DFT results

When C₂₀H₂₈Br₂O₄ [No. 14] (at 2 GPa) is calculated with rVV10 (remark: doubtful: two programs disagree under rVV10), the electron effective mass m* is 7.74 m₀.
We ran HSE06 on GaAgSe₂O₈ [No. 12] (+2.4% uniaxial strain along [001]) and found that its calculated energy gap is 3.34 eV.
We ran SCAN on GeGaBiSe [No. 156] and found that its harmonic mean of the directional hole effective masses is 0.257 m₀.
We ran GAM on GaNaGeSe₄ [No. 82] and found that its electron effective mass m* is 0.29 m₀.
When InRu₄Nb₃ [No. 166] (-0.75% biaxial strain in the (0001) plane) is calculated with HSE06, the calculated energy gap is 0.00 eV.
We ran BLYP on Rh₇Cu₅ [No. 156] and found that its average DOS within approximately ±0.4 eV of the Fermi level is 1.188 states/eV per atom.
When orthorhombic antimony selenide [No. 62] is calculated with HSE06+D3, the unit cell dimension a is 12.09 Å, the unit-cell edge length b is 3.960 Å, the lattice parameter c is 11.60 Å, the calculated density is 5.748 g/cm3, the avg. NN distance rNN is 2.620 Å and the shortest Se–neighbor distance in the first coordination shell is 2.579 Å. In experiments on it, a = 11.741, b = 3.962, c = 11.585 Å (orthorhombic, 40 K, Pnma setting, powder XRD, on the paper's own axes) and the density is 5.8 g/cm³ (orthorhombic).
We ran PBEsol on Sc2MnNi3 [Cmmm] (+1.6% uniaxial strain along [001], other dimensions held) and found that its average DOS within approximately ±0.2 eV of the Fermi level is 0.721 states/eV per atom, its spin polarization near EF is -25.83 %, its largest single-site spin moment (m_max) is 3.347 μ_B, its E_strained − E_unstrained is 1.712 meV/atom and its uniaxial stress (tension positive) is 2.838 GPa.
When Cu₅Mn [No. 38] is calculated with PBEsol (remark: not the ground state), the calculated density is 8.858 g/cm3, the avg. NN distance rNN is 2.516 Å, the unit cell dimension a is 4.169 Å, the unit-cell edge length b is 2.547 Å, the lattice parameter c is 13.16 Å and the average of the 12 shortest interatomic distances from the Cu site is 2.542 Å.
We ran HSE06 on Li₂I₃BrF₂ [No. 107] and found that its calculated Eg^dir is 1.007 eV.
When Au₂BaSi [No. 194] is calculated with r2SCAN (remark: doubtful: the average over energy may be far from the value at the Fermi level itself, and can even change the other way), the average DOS within approximately ±0.2 eV of the Fermi level is 0.403 states/eV per atom.
We ran HSE06 on SnCd₂GeAs₄ [No. 121] (remark: doubtful: it includes the strain energy of another functional's geometry) and found that its formation energy is -0.14 eV per atom.
When MoIr [Pm-3m] is calculated with TPSS, the average DOS within approximately ±0.2 eV of the Fermi level is 1.952 states/eV per atom and the average Fermi velocity is 3.921 10⁵ m/s.
When AlRhMg₂ [No. 194] is calculated with PBEsol, the mean atomic volume is 17.3 A^3/atom.
When L12 Pt₃Cr [No. 221] (+1.5% biaxial strain in the (110) plane) is calculated with r2SCAN, the net magnetization is 0.74 μB per atom. Measurements on Pt3Cr (Pm-3m) find a net moment of 0.63 μB/atom (from the magnetisation, on an annealed alloy).
We ran PET-OMat-S (machine-learned potential) on Ga₂CoFeMn₂Mo₂ [No. 115] and found that its mean atomic volume is 12.6 A^3/atom.
We ran LDA on NiPd₂CoSi₄ [No. 6] and found that its formation energy is -0.58 eV per atom.
When Ta2WSnS8 [Cm] is calculated with r²SCAN+D3(BJ), the average DOS within approximately ±0.4 eV of the Fermi level is 0.336 states/eV per atom.
When Sb4N6S [Pnnm] is calculated with PBEsol, the softest optical mode frequency at q = 0 (negative if unstable) is -181.1 1/cm.
We ran LDA on AlGa4NP4 [R3m] (-1.5% biaxial strain in the (0001) plane) and found that its mean atomic volume is 17.5 A^3/atom.
When paraelectric barium aluminate is calculated with HSE06, the mean atomic volume is 14.9 A^3/atom. In the lab, it shows a volume of 14.88 Å³/atom (diffraction).
We ran r2SCAN on V₂U [No. 227] and found that its softest optical mode frequency at q = 0 (negative if unstable) is 97.73 1/cm.
We ran BEEF-vdW on GaLuO₃ [No. 221] and found that its calculated energy gap is 3.15 eV.
When Au₃Mn₂ [No. 139] is calculated with r2SCAN, the formation energy is -0.31 eV per atom.
When cubic Laves phase Co₂Zr (+0.5% biaxial strain in the (001) plane) is calculated with EAM (force field), the E_strained − E_unstrained is 0.448 meV/atom and the mean in-plane stress (negative in compression) is 1.027 GPa.
When Mg2SnS4 [I-42m] is calculated with HSE06, the unit cell dimension a is 5.832 Å, the lattice parameter c is 10.51 Å, the calculated density is 2.745 g/cm3, the avg. NN distance rNN is 2.411 Å, the shortest S–neighbor distance in the first coordination shell is 2.392 Å and the longest S–neighbour distance in the first coordination sphere is 2.457 Å. Experimentally, Mg2SnS4 (orthorhombic, Pnma) has a density of 3.237 g/cm³ (single crystal, calculated from X-ray cell).
We ran PBE0-1/3 on C₁₆H₈Se₃ [No. 19] (on the lattice of C16H8S3) and found that its calculated energy gap is 4.43 eV.
When LiGeP [No. 186] is calculated with r2SCAN (remark: doubtful), the lattice parameter c is 10.10 Å.
When PbPdPt2O6 [Cmmm] is calculated with LDA, the mean atomic volume is 12.1 A^3/atom.
We ran AM05 on Ni₄LaSi [No. 65] and found that its average DOS within approximately ±0.2 eV of the Fermi level is 0.617 states/eV per atom.
When Hg₃MgSe₂Te₂ [No. 35] (on the lattice of MgCd3Se2Te2) is calculated with PBEsol (remark: doubtful), the extinction coefficient k at 589 nm is 1.334.
When NbZr₃CN₃ [No. 123] is calculated with r2SCAN, the formation energy is -1.57 eV per atom.